Simulation summary

intermetallic Ta₅Ni₈ [R-3m, no. 166], (10-11) surface plane, 4.1 Å film by HSE -> DOS near EF (about ±0.2 eV) 0.852 states/eV per atom
InS [Pnnm], Bi substituting for In, 1 in 16 by r2SCANh+SOC -> theoretical widest gap in the density of states around EF 0.938 eV, theoretical energy separation between the highest filled and lowest empty states 0.938 eV; vs observed: undoped InS (orthorhombic, Pnnm): band gap = 1.9 eV
strontium iridium oxide (Sr₄IrO₆) [R-3c, no. 167], chlorine-for-oxygen substitution (Cl_O), 8.33% Cl by r²SCAN -> net spin magnetic moment per cell 1 Bohr magnetons, largest single-site spin moment (m_max) 0.505 Bohr magnetons
intermetallic NiAl₁₂ [Im-3, no. 204] by r²SCAN -> DOS near EF (about ±0.4 eV) 0.384 states/eV per atom
intermetallic Ag₂PdSn [P-6m2, no. 187], cadmium-for-palladium substitution (Cd_Pd), 1 in 9 by GGA-PBEsol (remark: doubtful) -> DOS near EF (about ±0.4 eV) 0.458 states/eV per atom
potassium praseodymium oxide (KPrO₂) [R-3m, no. 166] by MACE-MPA-0 (machine-learned potential) -> average volume per atom 19 Å3/atom; vs observed: volume = 17.83 Å³/atom (diffraction)
La₆S₂SeTe₃ [C2/m, no. 12], (010) surface plane, 19.3 Å film by EV93 -> DOS near EF (about ±0.2 eV) 0.679 states/eV per atom
copper antimony disulfide [C2/c, no. 15] by GGA-PBEsol -> cell length a 7.651 Å, unit-cell edge length b 8.128 Å, length of lattice vector c 6.418 Å, density 5.154 g/cm³, average nearest-neighbor distance 2.342 Å, lattice angle β of the conventional cell 126.3 deg; vs observed: CuSbS2 (chalcostibite, Pnma): density = 4.959 g/cm³ (natural mineral, specific gravity)
cobalt aluminum silicide (CoAl₂Si₂) [C2/m, no. 12], (010) surface plane, 3.7 Å film by HSE -> E_vac − EF 4.6 eV
BaCuP₃Si₂ [P2₁/m, no. 11], lead-for-silicon substitution (Pb_Si), 1 in 8 by LDA (remark: doubtful: it includes the strain energy of another functional's geometry) -> substitution energy E_sub 1.8 eV
intermetallic In₂Au₂Sn [P2₁/m, no. 11] by r²SCAN -> average volume per atom 24 Å3/atom
intermetallic Mg₂Pd₃Sn₃ [P6₃/mcm, no. 193], (10-11) surface plane, 10.9 Å film by SevenNet-0 (machine-learned potential) -> E_surf 0.6 J/m2
intermetallic Hf₂RhAu₃ [P4mm, no. 99] by SCAN -> DOS near EF (about ±0.4 eV) 0.399 states/eV per atom
tantalum niobium silicide (TaNb₂Si₂) [P4/mbm, no. 127], (101) surface plane, 12.3 Å film by rev-vdW-DF2 -> DOS near EF (about ±0.2 eV) 0.620 states/eV per atom
intermetallic V₃Ni [Pm-3n, no. 223], aluminum-for-nickel substitution (Al_Ni), 1 in 8 by r2SCAN+rVV10 -> DOS near EF (about ±0.4 eV) 1.179 states/eV per atom
intermetallic Co₂Al [I4/mcm, no. 140] by GGA-PBEsol -> net magnetic moment μ 0.7 μB per atom